DFT results

Cu2Sb (space group P4/nmm) was studied in optB88-vdW, where its mean atomic volume equals 17 Å3/atom. When Cu2Sb (P4/nmm) is measured, the volume is 16.28 Å³/atom (diffraction).